{"compound": "IrPtAl2", "space_group": "Cmmm, #65", "method": "WC", "electronic density of states near the Fermi level (within about 0.2 eV) [states/eV per atom]": 0.236, "average band velocity magnitude at EF [10⁵ m/s]": 9.106}
{"compound": "cubic BaFeO3", "space_group": "Pm-3m, #221", "method": "r2SCAN-L", "magnetic moment per atom [μB/atom]": 0.72, "experiment": "saturation moment per atom = 0.7 μB (cubic perovskite, powder, in a saturating field, magnetisation)"}